formula & symmetry & system & experimental value & functional & remark & calculated bandgap [eV] \\
\hline
Ba$_2$ZrGeO$_6$ & Fm$\bar{3}$m & - & - & DD-RSH-CAM+SOC & - & 6.93 \\
Ca$_2$MgAsSb & Cmc2$_1$ & - & - & HISS+SOC & - & 1.79 \\
NbOCl$_2$Br & C2/m & pressure: 8 GPa & - & DD-r2SCANH & - & 3.28 \\
Sc$_2$GeSi$_2$ & P4/mbm & - & - & DFT-PBEsol & - & 0.00 \\
B$_2$NP & P3m1 & - & - & DFT-PBEsol & doubtful: the gap is so narrow that the bands may be crossed or inverted & 0.11 \\
ZrTaCoSi$_2$ & F222 & - & - & DFT-HSE06 & - & 0.00 \\
Cu$_4$SnPbTe$_6$ & Cm & - & - & DFT-HSE06 & - & 0.00 \\
SiTe$_2$F$_5$ & C2/m & - & - & HSE06+D3(BJ) & - & 0.00 \\
Ba3Lu4O9 & R3 & - & band gap = 5.64 eV (powder, diffuse reflectance) & HISS+SOC & - & 5.69 \\
Y$_3$SbAsSe & C2 & - & - & OFR2 & - & 0.00 \\
ZrSnTe$_4$ & I$\bar{4}$ & - & - & DFT-PBEsol & doubtful: the gap is so narrow that the bands may be crossed or inverted & 0.13 \\
CuAgB$_2$S$_2$Se$_2$ & C2 & (010) biaxial strain, ε = +1.6% & - & DFT-r2SCAN & - & 1.91 \\